Formula; Symmetry; System; expt.; Functional; Remark; Result
AgIn; C2/m; +1.5% biaxial strain in the (001) plane; -; r2SCAN; doubtful; E(ε) − E(0) 2.751 meV atom⁻¹
NaEuHf₂F₁₁; I4/m, tetragonal; -; -; PBE+U; -; average volume per atom 13.0 A^3/atom
NiPS₃ (nickel phosphorus trisulfide); C2/m, monoclinic; under biaxial strain of +1% in the (001) plane; NiPS3 (C2/m): optical gap 1.8 eV (roughly, the onset of absorption above weak d–d peaks, between 10 and 400 K, by spectroscopic ellipsometry, on a single crystal); r2SCAN; -; theoretical band gap 1.41 eV
YH₃ (yttrium trihydride); Pm-3m, cubic; -; YH3 (hexagonal (hcp metal sublattice), P-3c1): bulk modulus 71.9 GPa (pressure derivative 5.0, equation of state fit); PBE; -; K0 36 GPa
TaTiN; P4/nmm, tetragonal; -; -; PBE; -; average volume per atom 12.8 A^3/atom
Pb₂HfSnO₆; P4/mmm, tetragonal; -; -; PBE; -; theoretical band gap 2.31 eV
AgCu₃Co₂Sn₂; Amm2, orthorhombic; -; -; MACE-MPA-0 (machine-learned potential); -; softest optical mode frequency at q = 0 (negative if unstable) 39.60 cm^-1
YSc2Al2N5; R-3m; -; -; optB88-vdW; -; theoretical smallest direct gap 1.506 eV